{"compound": "tetragonal BaAl4", "space_group": "#139", "method": "r²SCAN+rVV10", "total magnetic moment per atom [μ_B/atom]": 0.00}
{"compound": "RaCaSbH", "space_group": "P4/nmm", "method": "r²SCAN+rVV10", "volumetric elastic modulus [GPa]": 34, "shear modulus G [GPa]": 22, "tensile modulus [GPa]": 54}
{"compound": "orthorhombic Li4SiS4", "space_group": "#62", "method": "r²SCAN+rVV10", "volume [A^3/atom]": 17.9}
{"compound": "Ca/H/3-layer MgS/GaP(110) heterostructure", "method": "LDA", "n-type Schottky barrier height [eV]": 1.15, "midgap state density (log10) [per eV and cm²]": 12.10, "work of separation [J/m^2]": 1.49}
{"compound": "orthorhombic CdBrCl", "space_group": "#33", "method": "r²SCAN+rVV10", "density [g/cm3]": 4.81, "energy above the convex hull of competing phases [meV per atom]": 40, "cohesive energy of the solid [eV atom⁻¹]": 2.57}
{"compound": "cubic ZrCd3", "space_group": "#221", "method": "r²SCAN", "density [g/cm3]": 8.44, "energy above the convex hull of competing phases [meV per atom]": -19, "cohesive energy of the solid [eV atom⁻¹]": 2.36, "total density of states (TDOS) at EF [per eV per atom]": 0.76}
{"compound": "Li2SO4", "space_group": "Cmcm", "method": "r²SCAN", "volume [A^3/atom]": 9.7, "measured": "Li2SO4 (P21/c): volume = 11.70 Å³/atom (diffraction)"}
{"compound": "GaP containing 1×10¹⁷ Cd atoms/cm³ and strained by +0.5%", "method": "effective-mass theory with HSE06 parameters and dopant level", "EB [meV]": 62.1, "root mean square (RMS) radius [nm]": 1.91}
{"compound": "CaTm4Pd2Pb", "space_group": "I4/mcm", "method": "r²SCAN", "volume [A^3/atom]": 25.0}
{"compound": "tetragonal Cd2P2O7", "space_group": "#92", "method": "r²SCAN", "volume [A^3/atom]": 11.7, "measured": "Cd2P2O7 (P-1): volume = 12.12 Å³/atom (292 K, diffraction)"}
{"compound": "Ni2ZrSb", "space_group": "Fm-3m", "method": "PBE", "calculated band gap [eV]": 0.00}
{"compound": "LaMn2O6", "space_group": "P-31m", "method": "r²SCAN+U", "total magnetic moment per atom [μ_B/atom]": 0.56}
{"compound": "orthorhombic RbPbBiF6", "space_group": "#63", "method": "r²SCAN", "formation energy per atom [eV atom⁻¹]": -2.67}
{"compound": "ScCu4Sn", "space_group": "F-43m", "method": "r²SCAN", "volume [A^3/atom]": 14.5}
{"compound": "diamond (C) containing 10^17.5 B atoms/cm³, synthesized in 10^−1 bar of hydrogen at 1700 °C and subsequently heat-treated at 600 °C", "method": "r²SCAN", "remark": "hydrogen from H2 or its compound with the anion, whichever gives it the lower chemical potential; in holes, at the solubility limit", "log10 of the doping limit in cm⁻³": 20.28}
{"compound": "hexagonal WTe2", "space_group": "#194", "method": "HSE06+D3", "calculated direct gap Eg^dir [eV]": 1.35, "density [g/cm3]": 10.57, "energy above the convex hull of competing phases [meV per atom]": -120, "measured": "WTe2 (Pmn21): density = 9.43 g/cm³"}
{"compound": "orthorhombic Ca5Sn2S8", "space_group": "#71", "method": "r²SCAN", "total magnetic moment per atom [μ_B/atom]": 0.00}
{"compound": "sulvanite-type Cu3TaTe4", "method": "r²SCAN+rVV10", "density [g/cm3]": 7.12, "energy above the convex hull of competing phases [meV per atom]": -70, "cohesive energy of the solid [eV atom⁻¹]": 4.14}
{"compound": "antiperovskite Fe3SnC", "space_group": "#221", "method": "r²SCAN", "formation energy per atom [eV atom⁻¹]": 0.17}
{"compound": "cubic Ra2RuH6", "space_group": "#225", "method": "r²SCAN+rVV10", "formation energy per atom [eV atom⁻¹]": -0.60}
{"compound": "Ga3InAs3Sb/Ge heterojunction with cation–Ge interface bonds and +1% strain in the Ge", "method": "LDA", "remark": "positive if it keeps its carrier in the second material", "valence band discontinuity [eV]": 0.330}
{"compound": "hexagonal La2O3", "space_group": "P-3m1", "system": "(0001) surface", "method": "r²SCAN", "γ_surf [J/m^2]": 0.80}
{"compound": "rhombohedral ZnAl2Rh2O7", "space_group": "#160", "system": "(0001)-oriented surface", "method": "r²SCAN", "remark": "may be polar", "γ_surf [J/m^2]": 1.86}
{"compound": "La2O2Te", "space_group": "I4/mmm", "system": "(105) surface", "method": "r²SCAN", "γ_surf [J/m^2]": 0.76}